DFT results

When Ge is calculated with PBE+D3(BJ), the mean atomic volume is 23.3 Å³/atom. Measurements on it find a volume of 22.63 Å³/atom (diffraction).
When KNa5Au2O2 (space group I4/mmm) is calculated with DFT (PBEsol), the mean atomic volume is 20.3 Å³/atom.
When HfSn3Zr4S16 (space group C2/m) is calculated with rev-vdW-DF2, the mean atomic volume is 22.8 Å³/atom.
We ran Stillinger-Weber (force field) on CdHgSeTe (space group R3m) and found that its mean atomic volume is 30.9 Å³/atom.